Computed values

Cu2SiS3 (Cmc21), Sb_Cu, 1 in 12 by MN12-SX → calculated largest gap near E_F 1.379 eV, calculated highest occupied to lowest unoccupied eigenvalue gap 1.379 eV [experimental value: undoped Cu2SiS3 (phase not stated): band gap = 2.56 eV]
Ba4As2Se (Fd-3m) by PBEsol → average electron effective mass 0.39 m_0
BaCuBiAs (P4/nmm) by LDA (remark: doubtful: it includes the strain energy of another functional's geometry) → ΔE_f -0.58 eV atom⁻¹
Ca6RhPt (Amm2), Vac_Ca⁰ (site 2 of 4), 24-atom cell, from the pure elements by TM (remark: doubtful: it includes the strain energy of another functional's geometry) → defect formation enthalpy ΔH_f 2.00 eV
ScZrIr2 (P4/mmm) by PBEsol → D(E) averaged from about 0.4 eV below to about 0.4 eV above E_F 0.610 states/eV per atom
Cu2ZnGeS2Se2 (Pmn21) by rSCAN (remark: doubtful: it includes the strain energy of another functional's geometry) → ΔE_f -0.50 eV atom⁻¹
InPO4 (I41/amd), neutral P vacancy, 36-atom cell by DD-r2SCANH → calculated highest occupied to lowest unoccupied eigenvalue gap 4.248 eV, total magnetic moment per cell 1 μ_B, maximum local spin moment 0.861 μ_B
Be4Sn4P4BiSb3 (P1) by r2SCAN → calculated band gap E_g 0.25 eV
CsNaC2 (Pbcm) by HSEsol → calculated largest gap near E_F 4.479 eV, calculated highest occupied to lowest unoccupied eigenvalue gap 4.479 eV
RhCoZnAl (F-43m), neutral Zn-on-Co antisite, 32-atom cell by r2SCAN → mean outward relaxation of the nearest neighbours around the defect 0.081 Å, max. displacement of host atoms 0.101 Å
Ba2MgSn6(11-20) surface (P-3m1), 13.9 Å film by r2SCAN+D3(BJ)-ATM → surface energy per unit area 0.64 J/m^2
chalcopyrite AgAlS2 (I-42d), W substituting for Al, 1 in 10 by HSE06 → calculated largest gap near E_F 1.468 eV, calculated highest occupied to lowest unoccupied eigenvalue gap 1.180 eV, total magnetic moment per cell 1 μ_B, maximum local spin moment 0.584 μ_B [experimental value: AgAlS2 (I-42d): band gap = 3.19 eV (the energy of the direct band-edge exciton, at 300 K, by thermoreflectance spectroscopy, on a single crystal)]
Hf3P (I-4) by r2SCAN+SOC → D(E) averaged from about 0.4 eV below to about 0.4 eV above E_F 0.614 states/eV per atom
TaW6 (R-3) by r2SCAN → lattice constant a 11.91 Å, unit-cell edge length c 2.769 Å, ρ_calc 18.80 g/cm³, average nearest-neighbor distance 2.742 Å, shortest interatomic distance 2.737 Å
Ga3AlP4 (I-42m), Se_P, 1 in 16 by LDA (remark: doubtful: it includes the strain energy of another functional's geometry) → substitution energy E_sub 0.67 eV
Ir2Co4Pt (Imm2), (100) surface, 6.5 Å film by PET-OMat-S (machine-learned potential) → surface energy per unit area 2.40 J/m^2
monoclinic WO3 (P21/c), Mg substituting for W (site 1 of 2), 1 in 8 by vdW-DF2 (remark: doubtful: it includes the strain energy of another functional's geometry) → substitution energy E_sub 7.07 eV
V4C3 (Cmmm), C_i⁰, 28-atom cell by r2SCAN → D(E) averaged from about 0.4 eV below to about 0.4 eV above E_F 0.521 states/eV per atom
Mo3S2SeTe3 (Cm), two-dimensional crystal, 1 layer by LDA (remark: doubtful: it includes the strain energy of another functional's geometry) → ΔE_f -0.50 eV atom⁻¹
Rb5AuO2Po (P4/mmm), Rb_Au⁰, 36-atom cell, from the pure elements by r2SCAN → defect formation enthalpy ΔH_f 1.80 eV
MgRhPdZn (F-43m), In_Mg, 1 in 8 by rev-vdW-DF2 (remark: doubtful: it includes the strain energy of another functional's geometry) → substitution energy E_sub -0.14 eV
Pd3AgSe6 (R3) by vdW-DF-C09 (remark: doubtful) → D(E) averaged from about 0.4 eV below to about 0.4 eV above E_F 0.474 states/eV per atom
Mg3Y3RhPd2 (P31m), B_i⁰, 27-atom cell, from the pure elements by HSE06 (remark: doubtful: it includes the strain energy of another functional's geometry) → defect formation enthalpy ΔH_f 1.17 eV
Zn5SSe4 (I-4) by DD-PBE0 → calculated largest gap near E_F 2.564 eV, calculated highest occupied to lowest unoccupied eigenvalue gap 2.564 eV [experimental value: ZnS0.2Se0.8 (P63mc): band gap = 2.84 eV (nanostructure, UV-vis absorption edge)]